C4H5N3O2 (P21/c): theory against experiment

### Volume
| source | value | notes |
|---|---|---|
| r²SCAN+rVV10 | 9.48 Å³/atom | calculated |
| expt. | 10.30 Å³/atom | 294 K, diffraction |